Simulation summary

## tetragonal Fe1 La2 Lu1 O6 (space group P4/mmm), under an applied pressure of 5 GPa
DFT-PBEsol results
V/N: 13 Å^3/atom

## inverse Heusler Mn2CoGe (space group F-43m)
DFT-PBE results
remark: doubtful
V/N: 12 Å^3/atom

## hexagonal As2 C1 Ca3 Ti1 (space group P-6m2)
MACE-MPA-0 (machine-learned potential) results
V/N: 23 Å^3/atom

## orthorhombic Cd1 Te3 Zn2 (space group C2221), under biaxial strain of +1.5% in the (100) plane
DFT-PBE results
V/N: 32 Å^3/atom

## PtAl3 (space group R-3m)
PET-OMat-S (machine-learned potential) results
V/N: 16 Å^3/atom

## rhombohedral Bi2 Ni1 O6 Pb1 (space group R3)
PBEsol+U results
V/N: 14 Å^3/atom

## rhombohedral ordered ZnS0.8Se0.2 (space group R3m), -2% strain applied along the [0001] axis
PET-OMat-S (machine-learned potential) results
V/N: 21 Å^3/atom

## trigonal Al1 O3 Y1 (space group P3m1), under an applied pressure of 10 GPa
SevenNet-0 (machine-learned potential) results
V/N: 11 Å^3/atom
measured: Al1 O3 Y1 (P63/mmc) at ambient pressure: volume = 12.34 Å³/atom (diffraction)

## tetragonal B1 Ga1 N2 (space group P-4m2)
DFT-r2SCAN results
V/N: 8 Å^3/atom

## trigonal Al2 Ga1 In3 N6 (space group P3m1)
PET-OMat-S (machine-learned potential) results
V/N: 13 Å^3/atom

## monoclinic Cr3Se4 (space group C2/m), -0.8% uniaxial strain along [010]
DFT-PBE results
V/N: 20 Å^3/atom

## hexagonal Ca1 Cd1 In10 (space group P6/mmm)
PET-OMAD-S (machine-learned potential) results
V/N: 28 Å^3/atom

## monoclinic Ga2 N3 Y1 (space group P21/m)
DFT-PBE results
V/N: 13 Å^3/atom

## B2 NiAl (space group Pm-3m), at 12 GPa
PBE+D2 results
V/N: 11 Å^3/atom
measured: NiAl (Pm-3m) at ambient pressure: volume = 11.96 Å³/atom (diffraction)

## trigonal ordered Hg0.375Zn0.625S (space group P3m1), under biaxial strain of +1% in the (0001) plane
DFT-PBE results
V/N: 23 Å^3/atom

## In8TeSSe6 (space group Cm), -1.6% biaxial strain in the (100) plane
PET-MAD-S 1.6+D3(BJ) (machine-learned potential) results
V/N: 29 Å^3/atom

## orthorhombic ordered TaSi0.75Ge0.25 (space group Pmmm)
PET-OMat-S (machine-learned potential) results
V/N: 16 Å^3/atom

## trigonal Co2 Ni1 Sn2 (space group P3m1)
MACE-MPA-0 (machine-learned potential) results
V/N: 16 Å^3/atom

## tetragonal Ga1 Ni6 Si1 (space group P4/mmm)
DFT (LDA) results
V/N: 10 Å^3/atom

## hexagonal Al6 Cu1 Ir1 (space group P-6m2), under an applied pressure of 3 GPa
optB88-vdW results
V/N: 15 Å^3/atom

## trigonal C1 Mo1 N2 Ti2 (space group P-3m1), +2.4% strain applied along the [1-100] axis
MACE-MPA-0 (machine-learned potential) results
V/N: 10 Å^3/atom

## zinc-blende Si0.5Ge0.5
DFT-r2SCAN results
V/N: 21 Å^3/atom

## hexagonal B1 Fe1 Hf1 (space group P-62m)
MACE-MPA-0 (machine-learned potential) results
V/N: 12 Å^3/atom

## TiSe (space group Pnma)
SevenNet-0 (machine-learned potential) results
V/N: 18 Å^3/atom
measured: volume = 17.56 Å³/atom (diffraction)

## monoclinic S1 Se2 Sn6 Te3 (space group C2/m), under biaxial strain of +1% in the (001) plane
DFT (LDA) results
V/N: 28 Å^3/atom

## orthorhombic As1 Ca1 I1 Mg1 (space group Pmm2)
PBE+SOC results
V/N: 38 Å^3/atom

## rhombohedral Al1 Rh4 Sb1 Zr2 (space group R-3m)
DFT-PBEsol results
V/N: 16 Å^3/atom

## tetragonal O2 Sn1 Zn1 (space group P4mm), under an applied pressure of 6 GPa
rev-vdW-DF2 results
V/N: 14 Å^3/atom

## orthorhombic titanium monosilicide (space group Cmmm), -3% strain applied along the [001] axis
DFT-PBEsol results
V/N: 14 Å^3/atom

## rhombohedral Bi1 O6 Ru1 Sc2 (space group R3)
DFT-PBE results
V/N: 13 Å^3/atom

## tetragonal ordered Sn0.25Si0.25Ge0.5 (space group P-4m2), +2.4% strain applied along the [001] axis
DFT-PBEsol results
V/N: 26 Å^3/atom

## monoclinic Cd3 Hg1 S6 Zn2 (space group Cm)
DFT-r2SCAN results
V/N: 23 Å^3/atom